Computed values

- B19 TiPd (Pmma): DFT-PBE near-Fermi-level density of states (DOS, window half-width ≈ 0.2 eV) 1.222 states/eV per atom, Fermi-surface average of vF 2.817 10⁵ m/s, ΔE relative to the CsCl-type structure -79.19 meV per atom
- Li2CuSb (Fm-3m): PET-MAD-S 1.6 (machine-learned potential) (remark: without LO-TO splitting) highest optical phonon frequency at Γ 353 cm⁻¹
- cubic ScN: DFT-PBE (remark: without LO-TO splitting) highest optical phonon frequency at Γ 290 cm⁻¹; vs lab value: ScN (Fm-3m): highest zone-centre phonon 340.7 cm⁻¹ (film, spectroscopic ellipsometry)
- PbSc2B2S7 (R32, No. 155): mBJ hole effective mass mh* harmonically averaged over directions 1.859 m0
- Ga7AlP2As6 (R3), -1.2% biaxial strain in the (0001) plane: PET-OMat-S+D3(BJ) (machine-learned potential) V/N 20.0 A^3/atom
- SrTiO3 (Pm), on the lattice of BaTiO3: GW (G₀W₀@PBE) calculated energy gap 3.63 eV; vs lab value: unstrained SrTiO3 (Pm-3m): band gap 3.2 eV (powder, photoelectrochemical photocurrent spectrum)
- Ge4S3Se, nanosheet: DFT (LDA) electron affinity χ 3.72 eV
- titanium molybdenum aluminum carbide TiMoAlC (P-3m1, No. 164), at 2 GPa: DFT-PBEsol unit-cell edge length a 3.008 angstrom, c-axis lattice parameter 13.40 angstrom, crystal density 5.780 g/cm^3, average nearest-neighbor distance 2.254 angstrom, minimum distance from Ti to its nearest neighbors 2.081 angstrom, maximum first-shell bond length around titanium 2.081 angstrom